YRh2Sn in I4/mmm, +1.5% shear strain between [110] and [001]
functional: r2SCAN meta-GGA
lowest optical phonon frequency at Γ (imaginary shown as negative): 118.7 cm⁻¹

BaMn2P2 in P-3m1
functional: r2SCAN meta-GGA
remark: doubtful: it relaxed to a cell whose proportions differ from the given one's by over 8%
volume: 24 Å3/atom
measured: BaMn2P2 (I4/mmm): volume = 21.29 Å³/atom (diffraction)